DFT results

LiSbS2 (I41/amd, #141) was studied in PBEsol, where its volume per atom equals 19.7 Å³/atom.

Ga4AlBN6 (Cm) was studied in PBEsol, where its volume per atom equals 10.2 Å³/atom.

Within LDA, PbMgSSe (P4/mmm) is found to have a volume per atom of 22.8 Å³/atom.

InGaP2 (P3m1, #156) was studied in PET-OMat-S+D3(BJ) (machine-learned potential), where its volume per atom equals 22.8 Å³/atom.

Cu6InSn (P4/mmm, #123) was studied in SevenNet-l3i5 (machine-learned potential), where its volume per atom equals 14.4 Å³/atom.

Ba2TiSnO6 (P4/mmm, #123) (+2% [001] uniaxial strain) was studied in PET-MAD-S 1.6 (machine-learned potential), where its volume per atom equals 13.6 Å³/atom.

W4Cr (R-3m, #166) (under biaxial strain of -1% in the (11-20) plane) was studied in PET-OMat-S (machine-learned potential), where its volume per atom equals 15.2 Å³/atom.

Within PBEsol, MgZn3S4 (P3m1, #156) (under biaxial strain of -1.5% in the (0001) plane) is found to have a volume per atom of 19.6 Å³/atom.

Within PET-OMat-S (machine-learned potential), KLiBr3 (R-3c, #167) is found to have a volume per atom of 29.2 Å³/atom.

Within CHGNet 0.3.0 (machine-learned potential), Cd6S3Se2Te (P4/mmm) (at 6 GPa) is found to have a volume per atom of 21.8 Å³/atom.

B4NP3 (R3m) was studied in GFN1-xTB (tight binding), where its volume per atom equals 10.5 Å³/atom.

wurtzite mercury(II) telluride (under biaxial strain of +2.4% in the (11-20) plane) was studied in SevenNet-l3i5 (machine-learned potential), where its volume per atom equals 38.0 Å³/atom. Measurements on unstrained HgTe (F-43m) find a volume of 33.85 Å³/atom (diffraction).

Within MACE-MPA-0 (machine-learned potential), caesium dihydrogen arsenate (P21/m, #11) is found to have a volume per atom of 16.7 Å³/atom. When CsH2AsO4 (Fdd2) is measured, the volume is 15.72 Å³/atom (diffraction).

Fe2Mo (P63/mmc) (+2% biaxial strain in the (10-10) plane) was studied in EAM (force field), where its volume per atom equals 13.4 Å³/atom.

Within PBE, magnesium orthogermanate (P-3m1, #164) is found to have a volume per atom of 11.4 Å³/atom. As measured, Mg2GeO4 (Fd-3m) has a volume of 10.01 Å³/atom (diffraction).

LiAgAl2Si2 (P-3m1, #164) was studied in PBE, where its volume per atom equals 17.8 Å³/atom.

Within SevenNet-l3i5 (machine-learned potential), CrMnBi2 (Pnnm, #58) is found to have a volume per atom of 23.0 Å³/atom.

Within PBEsol, PtNiGa2 (P4/mmm) (+1.2% biaxial strain in the (001) plane) is found to have a volume per atom of 13.3 Å³/atom.

Within MACE-MPA-0+D3(BJ) (machine-learned potential), MgSiAs2O8 (Amm2, #38) is found to have a volume per atom of 11.5 Å³/atom.

Within r2SCAN+D4, BiInS2Te (Imm2, #44) (under an applied pressure of 4 GPa) is found to have a volume per atom of 26.9 Å³/atom.

rock-salt TiN (Fm-3m) (+2.4% biaxial strain in the (111) plane) was studied in PBEsol, where its volume per atom equals 9.6 Å³/atom. In the lab, unstrained TiN (Fm-3m) shows a volume of 9.49 Å³/atom (diffraction).

Within PET-OMAD-S (machine-learned potential), Ta3Al5 (P4/mmm, #123) is found to have a volume per atom of 16.0 Å³/atom.

InGaAs2 (Aem2, #39) (-1.5% [001] uniaxial strain) was studied in PBEsol, where its volume per atom equals 25.3 Å³/atom.

Within GFN1-xTB (tight binding), GeSi7 (R3m, #160) (under biaxial strain of -3% in the (0001) plane) is found to have a volume per atom of 21.3 Å³/atom.